Ge8Si7C [R3m] by PET-OMat-S (machine-learned potential) => B0 75 GPa
Ti3S5Se [P3m1] by rev-vdW-DF2 => density of states within about 0.2 eV of the Fermi energy 0.585 states/eV per atom
C2H8BrN [C2/m] by LDA => conduction-band effective mass 0.90 m_e
CO2-I, external pressure of 1 GPa by rVV10 (remark: without LO-TO splitting) => top zone-centre optical mode 2304 cm-1; vs experimental value: CO2 (alpha-CO2 (cubic), Pa-3): highest zone-centre phonon 2344 cm⁻¹ (film, 65 K, infrared transmission spectroscopy)
Zn2Ge3O8 [C2/m] by LDA => cell volume per atom 10.1 Å3/atom; vs experimental value: Zn2Ge3O8 (P4332): volume 10.65 Å³/atom (diffraction)
CoNi12Au3 [P4/mmm] by EAM (force field) (remark: without LO-TO splitting) => top zone-centre optical mode 284 cm-1
Cu2ZnGeS4 [Ama2] by r2SCAN => D_calc 4.330 g/cm3, average distance from each atom to its closest neighbor 2.259 Å, a-axis length 7.765 Å, b lattice parameter 7.474 Å, lattice constant c 10.40 Å, average Ge-site bond length (4 nearest neighbors) 2.311 Å; vs experimental value: Cu2ZnGeS4 (wurtz-stannite, Pmn21): density 4.346 g/cm³ (300 K, X-ray)
K3SF [Pm-3m] by LDA => cell volume per atom 23.0 Å3/atom
Pb2HgTe2Cl2 [C2/m] by WC (remark: doubtful) => mh* (harmonic average over directions) 1.683 m_e
L10 PdAu by PBEsol => ΔE vs. R-3m order -19.89 meV/atom
NaCoRhF6 [P312], fixed AgCoRhF6 cell by r2SCAN => net magnetization 0.33 μ_B/atom
RhNi6AgAl8 [Cmmm] by PBEsol => E_form -0.65 eV atom⁻¹